Calculated properties

formula	space group	system	measured	method	result
ordered AlP0.5As0.5	P-4m2	-	-	LDA	single-crystal elastic constant C33 119.0 GPa; single-crystal elastic constant C44 56.73 GPa; Poisson's ratio (Voigt–Reuss–Hill average) 0.268; Vickers hardness (empirical model) 6.612 GPa; longitudinal sound speed in the polycrystalline material 6.676 km/s; transverse sound velocity v_t of the polycrystalline aggregate 3.757 km/s
FeSi-type manganese silicide	-	-	saturation moment per atom = 0.2 μB (magnetization measurement)	AM05	net magnetic moment μ 0.48 μB/atom
KZnCoF6	C2/m	-	-	PBE+U	maximum local spin moment 3.250 μB
ZrSiC2	Cm	-	-	PBE	a 27.21 Å; cell parameter along the b axis 3.249 Å; unit-cell edge length c 5.562 Å; crystal density 4.840 g/cm³; mean nearest-neighbour distance 1.993 Å; conventional unit-cell parameter β 90.17 degrees
TiCl4 (tetrachlorotitanium)	P2/c	-	TiCl4 (P21/c): volume = 29.62 Å³/atom (150 K, diffraction)	PBE+D3(BJ)	mean atomic volume 24.6 A^3/atom
GeSnO3	Pm-3m	-	-	vdW-DF-cx	K_0 166 GPa
Ag6InSi	P4/mmm	biaxial ε_∥ = +0.5%, (001) plane	-	r2SCAN	electronic DOS in a window of about ±0.2 eV centered on the Fermi energy 0.282 states/eV per atom; E_strained − E_unstrained -0.007 meV atom⁻¹; mean in-plane normal stress in the tension-positive convention 0.380 GPa
La2VMoN4	P-6m2	-	-	rSCAN	mean atomic volume 12.4 A^3/atom